Simulation summary

C4H5N3O2 (P1, no. 1) / HSE06+D3 / calculated VBM–CBM gap 3.4 eV
C5FeO5 (C2/c), at 4.5 GPa / rVV10 / V/N 13 Å^3/atom; vs observed: C5FeO5 (C2/c) at ambient pressure: volume = 16.01 Å³/atom (diffraction)
TiCo (Pm-3m, no. 221), +2% biaxial strain in the (110) plane / DFT (r2SCAN) / net magnetic moment μ 0.4 μB/atom
rock-salt YS / PET-OMat-S (machine-learned potential) (remark: without LO-TO splitting) / maximum zone-center phonon frequency (no LO-TO splitting) 282 cm⁻¹
C22H25Br2NO2S2Ge (P-1) / HSE06+D3(BJ) / E_form -0.1 eV atom⁻¹
hexagonal La2O2S (P-3m1) / DFT-PBEsol / V/N 19 Å^3/atom; vs observed: volume = 19.70 Å³/atom (diffraction)
In2Al5As4Sb3 (R3m, no. 160) / hybrid DFT (HSE06) / calculated E_g^dir 0.381 eV
AuIn2 (I4/mcm, no. 140) / optB88-vdW / density of states within about 0.2 eV of the Fermi energy 0.385 states/eV per atom